First-principles data

Compound	Symmetry	Case	Functional	Result	observed
monoclinic Cu3TaTi2	P2/m, monoclinic	-	DFT (r2SCAN)	D(E) averaged from about 0.2 eV below to about 0.2 eV above EF 0.896 states/eV per atom; Drude ħω_p (rms average over x, y and z) 5.146 eV; direction-averaged resistivity scaling figure of merit (ρ0λ) 8.329 10⁻¹⁶ Ω m²	-
tetragonal Ga2Sc3Zn	P4/mmm, tetragonal	-	PET-OMAD-S (machine-learned potential)	compression modulus 81 GPa	-
Sc3Co6In2Ga	C2/m	-	DFT-PBEsol	ΘD (elastic) 417.8 K	-
monoclinic ClSbSe	P21/m, monoclinic	same cell size and shape as AsSeCl	HSE06+D3(BJ)	lowest Γ-point phonon frequency excluding acoustic modes (imaginary reported as negative) 66.27 1/cm	-
monoclinic CaGeO5Zr	C2/c, monoclinic	(001)-plane biaxial strain: -1.6%	DD-RSH-CAM	theoretical smallest direct gap 7.574 eV	-
monoclinic CdSSe3Te2Zn5	Cm, monoclinic	-	PET-OMAD-S (machine-learned potential)	E_f -0.56 eV per atom	-
hexagonal CaPt5	P6/mmm, hexagonal	-	hybrid DFT (HSE06)	theoretical Eg 0.00 eV	-
rhombohedral O12WY6	R-3, rhombohedral	(11-20)-plane biaxial strain: +1.5%	mBJ	theoretical smallest direct gap 4.068 eV	-
tetragonal AlMnSi	I4mm, tetragonal	-	WC	E_f -0.45 eV per atom	-
tetragonal ordered YSc0.5In0.5N2	P4/mmm, tetragonal	(001)-plane biaxial strain: -1.5%	DFT (r2SCAN)	lattice strain Δd/d0 of the (001) planes 0.926 %	-
hexagonal CGeW2	P63/mmc, hexagonal	-	vdW-DF2	lowest Γ-point phonon frequency excluding acoustic modes (imaginary reported as negative) 50.40 1/cm	-
hexagonal Ni3Sn	-	-	DFT (LDA)	average volume per atom 12.1 Å³/atom	volume 12.89 Å³/atom (diffraction)